DFT results

Within DFT-HSE06, Sr2ScSbO6 (space group Fm-3m) is found to have a calculated bandgap of 5.82 eV.
Within DFT-r2SCAN, SnPbAuI7 (space group P1) (remark: without LO-TO splitting) is found to have a maximum zone-center phonon frequency (no LO-TO splitting) of 186 cm⁻¹.
Within TM, rock salt ScP is found to have an E_form of -1.54 eV per atom. Experimentally, it has a formation enthalpy of -343 kJ/mol (298 K, Knudsen effusion at 1767-2209 K).
Within SevenNet-0 (machine-learned potential), In2ZnLaMg (space group I4mm, #107) is found to have an elastic modulus C44 of 15.58 GPa, a VRH Poisson's ratio of 0.375, a longitudinal sound speed in the polycrystalline material of 3.368 km/s, an aggregate shear-wave velocity VS of 1.507 km/s and a Debye temperature derived from elastic moduli of 173.1 K.
Within WC, antifluorite K2S is found to have a calculated Eg^dir of 2.642 eV.
Sr2Ge (space group Fm-3m, #225) was studied in SCAN, where its E_form equals -0.59 eV per atom.
Within DFT-r2SCAN, AuK3RbICl2 (space group Pm, #6) is found to have an average distance from Rb to its 6 nearest neighbors of 3.401 angstrom and an average distance from K to its 6 nearest neighbors of 3.323 angstrom.
Sn2AuNi2 (space group P3m1, #156) (at 3 GPa) was studied in MACE-MPA-0 (machine-learned potential) (remark: without LO-TO splitting), where its maximum zone-center phonon frequency (no LO-TO splitting) equals 228 cm⁻¹.